{"formula": "ordered InP0.5Sb0.5", "sg": "R3m", "xc": "PBEsol", "V/N [Å³/atom]": 29.8}
{"formula": "cubic barium fluoride", "sg": "Fm-3m", "xc": "PET-MAD-S 1.6+D3(BJ) (machine-learned potential)", "V/N [Å³/atom]": 19.6, "lab value": "volume = 19.86 Å³/atom (diffraction)"}
{"formula": "CuAu-ordered Ga0.5Al0.5N", "xc": "PBE", "V/N [Å³/atom]": 11.2}
{"formula": "ordered Sc0.75Al0.25N", "sg": "P-6m2", "xc": "PET-MAD-S 1.6 (machine-learned potential)", "V/N [Å³/atom]": 12.5}